DFT results

According to DFT-PBEsol, intermetallic CdMg2Bi2 (P-3m1) has a volume of 28.2 Å³/atom.
At the DFT-r2SCAN level, Al2Ga2N3As (Pm) shows a density of states within about 0.2 eV of the Fermi level of 0.035 states/eV per atom.
According to rVV10, a two-dimensional crystal of ordered W0.5Mo0.5O3 (remark: doubtful) has an electron affinity of 7.58 eV.
At the DFT (LDA) level, rock-salt TiN (Fm-3m) (+0.5% uniaxial strain along [111]) shows a density of states within about 0.2 eV of the Fermi level of 0.423 states/eV per atom and a mean Fermi velocity of 7.025 10⁵ m/s.
At the DFT-PBE level, Li2MgSi2O6 (R-3) (at 9 GPa) shows a volume of 8.4 Å³/atom.
At the DFT-PBE level, a two-dimensional crystal of PbO (lead oxide) (+0.5% in-plane biaxial strain) shows an energy relative to the unstrained cell of 0.329 meV/atom and a mean in-plane stress, positive in tension of 0.247 N/m.
At the DFT-r2SCAN level, Mg4HfTiO8 (magnesium hafnium titanium oxide) (P2221) shows a formation energy of -3.29 eV/atom.
At the r2SCAN+rVV10 level, Ge2ZrTiO6 (I4mm) (remark: without LO-TO splitting) shows a highest zone-center phonon of 864 cm-1.
According to DFT-PBE, Al3AsSb2 (Imm2) (-3% biaxial strain in the (001) plane) has a lattice constant a of 4.163 Å, a lattice constant b of 12.48 Å, a lattice constant c of 6.224 Å, a density of 4.102 g/cm³, a mean distance to the nearest neighbour of 2.535 Å and a shortest distance from Sb to its first shell of neighbours of 2.650 Å.
At the DFT-r2SCAN level, MoSiC2 (P3m1) (+3% uniaxial strain along [0001]) shows a lattice constant a of 3.092 Å, a lattice constant c of 5.709 Å, a density of 5.201 g/cm³, a mean distance to the nearest neighbour of 1.945 Å, a shortest distance from Mo to its first shell of neighbours of 2.033 Å and a longest distance from Mo to its first shell of neighbours of 2.161 Å.
According to DFT-PBEsol, In2GeSiO7 (Cm) ((001)-plane biaxial strain: -2.25%) has a lattice constant a of 6.451 Å, a lattice constant b of 8.573 Å, a lattice constant c of 4.938 Å, a density of 5.474 g/cm³, a mean distance to the nearest neighbour of 1.761 Å and a shortest distance from In to its first shell of neighbours of 2.075 Å.
As measured, TiBaO3 (Pm-3m) at ambient pressure has a band gap of 3.41 eV (thermal gap from high-temperature equilibrium conductivity (above 600 C), conductivity minimum vs PO2). According to HSEsol, cubic TiBaO3 (4 GPa, relaxed from I4/mcm) has a calculated band gap of 3.27 eV.
At the r2SCAN+rVV10 level, Al2GaB3N6 (P3m1) shows a lattice constant a of 2.797 Å, a lattice constant c of 14.51 Å, a density of 4.057 g/cm³, a mean distance to the nearest neighbour of 1.720 Å, a shortest distance from N to its first shell of neighbours of 1.581 Å and a longest distance from N to its first shell of neighbours of 1.953 Å.
At the GFN1-xTB (tight binding) level, a two-dimensional crystal of ordered TiS1.5Se0.5 (ε = +2% along the shortest lattice translation, zero transverse strain) shows an energy relative to the unstrained cell of 2.266 meV/atom and a uniaxial stress, positive in tension of 1.061 N/m.
At the DFT-PBE level, CdMg3Ge4O8 (Pm) shows a density of 4.144 g/cm³, a mean distance to the nearest neighbour of 1.933 Å, a lattice constant a of 8.193 Å, a lattice constant b of 3.225 Å, a lattice constant c of 9.321 Å and a β of the conventional cell of 100.8 °.
At the r2SCAN+D3(BJ) level, ordered Hf0.5Zr0.5S2 (P-1) (C2/m ordered phase, 33% dissimilar pairs) shows a lattice constant a of 3.647 Å, a lattice constant b of 6.892 Å, a lattice constant c of 11.28 Å, a density of 4.908 g/cm³ and a mean distance to the nearest neighbour of 2.542 Å.
At the DFT-PBE level, Tm4Mn12Ge (Im-3m) shows a formation energy of 0.15 eV/atom.
At the PET-MAD-S 1.6 (machine-learned potential) level, ordered SnS1.75Se0.25 (R3m) ((10-10)-plane biaxial strain: -2.4%) shows a volume of 23.2 Å³/atom.
According to DFT-PBEsol, VHf2TaO8 (vanadium hafnium tantalum oxide) (Cmm2) has a density of states within about 0.4 eV of the Fermi level of 0.316 states/eV per atom, a spin polarisation near the Fermi level of 99.71 % and a largest spin moment on one atom of 1.747 μB.
As measured, KI (Fm-3m) has a volume of 43.78 Å³/atom (diffraction). At the DFT (LDA) level, rock-salt KI shows a volume of 39.2 Å³/atom.
According to DFT-r2SCAN, WZrSiN (R3m) has a density of states within about 0.2 eV of the Fermi level of 0.599 states/eV per atom and a mean Fermi velocity of 3.481 10⁵ m/s.
According to SevenNet-l3i5 (machine-learned potential), Cu2ClF (P4/mmm) (remark: doubtful: it relaxed to a cell whose proportions differ from the given one's by over 8%) has a formation energy of -0.54 eV/atom.
According to DFT-r2SCAN, Au2NiFeF7 (gold nickel iron fluoride) (Imma) has a magnetic moment of 0.27 μB/atom.
According to WC, CoPt4Ni3Si8 (cobalt platinum nickel silicide) (Pm) (+0.8% [001] uniaxial strain) has a density of states within about 0.4 eV of the Fermi level of 0.280 states/eV per atom.
At the vdW-DF level, CdMgGe2P4 (I-4) ((001)-plane biaxial strain: -2.4%) (remark: doubtful) shows an electron effective mass of 0.15 m_e.
According to PET-MAD-S 1.6 (machine-learned potential), zinc-blende ZnS (+2% uniaxial deformation along [111], cell otherwise fixed) has an energy relative to the unstrained cell of 3.283 meV/atom and a uniaxial stress, positive in tension of 2.663 GPa.
According to DFT-PBE, Ga3AlN4 (P3m1) (+1% uniaxial strain along [0001]) has a lowest optical phonon at the zone centre (negative if imaginary) of 107.9 cm⁻¹, a mean electronic relative permittivity of 5.579, a long-wavelength refractive index (mean over directions) of 2.362 and a birefringence (extraordinary less ordinary index) of 0.047.
At the DFT-PBEsol level, GaB2N2P (P3m1) (P = 4 GPa) shows a calculated smallest direct gap of 0.742 eV.
At the DFT-PBE level, Sr4AgCuO8 (strontium silver copper oxide) (C2/m) shows a shortest distance from O to its first shell of neighbours of 1.932 Å and a longest distance from O to its first shell of neighbours of 2.070 Å.
At the DFT-r2SCAN level, K2PdCl4 (potassium palladium chloride) (P4/mmm) ((100)-plane biaxial strain: +3.6%) shows an energy relative to the unstrained cell of 6.286 meV/atom and a mean in-plane stress, positive in tension of 1.049 GPa.
According to LDA+U, V3InO6 (vanadium indium oxide) (R3) (opposite spins on successive (10-10) layers) has a magnetic moment of 0.00 μB/atom.
At the DFT-PBE level, ordered Ge0.25Si0.75O2 (C2/m) shows a hole mass (harmonic mean over directions) of 1.311 m_e.